Ba2CaWO6 [C2/m], (010) surface, 11.8 Å film / DFT-HSE06 / theoretical direct gap E_g,dir: 3.958 eV [expt.: bulk Ba2CaWO6 (I4/m): band gap = 3.6 eV (powder, diffuse reflectance)]
Hf3Ti3C2N4 [P3m1, no. 156] / r2SCAN+SOC / density of states within about 0.4 eV of the Fermi energy: 0.312 states/eV per atom
Cs2OsCl6(111) surface [Fm-3m, no. 225], t_film = 11.7 Å / DFT (LDA) / theoretical VBM–CBM gap: 0.00 eV
L12 Ni3Ge [Pm-3m] / HISS / density of states within about 0.4 eV of the Fermi energy: 0.419 states/eV per atom
Zr2Mo2C3(11-20) surface [R3m, no. 160], t_film = 4.7 Å / DFT-HSE06 / theoretical VBM–CBM gap: 0.00 eV
CoNi4 [I4/m, no. 87] / DFT-r2SCAN / density of states within about 0.2 eV of the Fermi energy: 1.140 states/eV per atom / spin polarization P close to the Fermi level: -76.00 % / maximum site-projected spin moment: 2.005 Bohr magnetons
MnO [R-3m, no. 166], Fe-on-Mn substitution (Fe_Mn), -3.6% biaxial strain in the (0001) plane, 1/14 doping / DFT (LDA) (remark: doubtful: it includes the strain energy of another functional's geometry) / ΔE_sub: 0.97 eV
UCu2Si2(100) surface [I4/mmm, no. 139], t_film = 7.8 Å / DFT-PBEsol (remark: doubtful) / density of states within about 0.2 eV of the Fermi energy: 1.560 states/eV per atom / spin polarization P close to the Fermi level: 63.94 %
Y3PtNi8 [Cm] / DFT-r2SCAN / density of states within about 0.4 eV of the Fermi energy: 0.930 states/eV per atom
Ni5Al(10-10) surface [P-62m, no. 189], t_film = 7.4 Å / DFT-PBEsol / WF: 4.64 eV
La2Ir4CuP3 [P-4m2], Ca substituting for La, 1 in 6 / DFT-HSE06 / ΔE_sub: 1.09 eV
HfZr3Ir4Sb4 [P-42m, no. 111] / vdW-DF3-opt2 / theoretical VBM–CBM gap: 0.00 eV
RhZnSn(110) surface [F-43m, no. 216], t_film = 8.6 Å / DFT-r2SCAN / WF: 4.42 eV
NpPd5Al2 [I4/mmm, no. 139], In-on-Al substitution (In_Al), In doping level: 25% / DFT-HSE06 (remark: not the ground state) / density of states within about 0.4 eV of the Fermi energy: 0.256 states/eV per atom / spin polarization P close to the Fermi level: 8.02 % / total spin magnetic moment of the cell: 7.985 Bohr magnetons / maximum site-projected spin moment: 3.684 Bohr magnetons
Co5MoSi4 [P4/mmm, no. 123] / BEEF-vdW / theoretical VBM–CBM gap: 0.00 eV
La2Hf2O5Se2 [I4/mmm], (101) surface, 12.0 Å film / DFT-PBEsol / specific surface energy: 0.94 J/m2
ScCr2Ga4(101) surface [I4/mmm, no. 139], t_film = 7.8 Å / DFT-r2SCAN (remark: doubtful) / WF: 4.73 eV
RaRhF6(11-20) surface [R-3m, no. 166], t_film = 7.6 Å / DFT-r2SCAN (remark: doubtful: the reference from which the result counts may be unsound) / specific surface energy: 0.20 J/m2
LiRaAgAs2 [I-4m2] / r2SCAN+SOC / density of states within about 0.2 eV of the Fermi energy: 0.111 states/eV per atom
Mg2AuGa2 [C2/m, no. 12], Ag-on-Mg substitution (Ag_Mg) (9-fold site), 1 in every 12 substituted / r2SCAN+SOC (remark: doubtful: it includes the strain energy of another functional's geometry) / ΔE_sub: 0.85 eV
D019 Ti3Sn [P6_3/mmc, no. 194] / DFT-r2SCAN / formation energy: -0.33 eV atom⁻¹
CdZnSi2As4 [I-4, no. 82] / DFT (LDA) / bulk elastic modulus: 74 GPa
Hf2Si [I4/mcm, no. 140] / DFT-HSE06 / density of states within about 0.4 eV of the Fermi energy: 0.301 states/eV per atom
KP(100) surface [P2_12_12_1, no. 19], t_film = 9.0 Å / DFT-PBEsol / ionization potential: 2.56 eV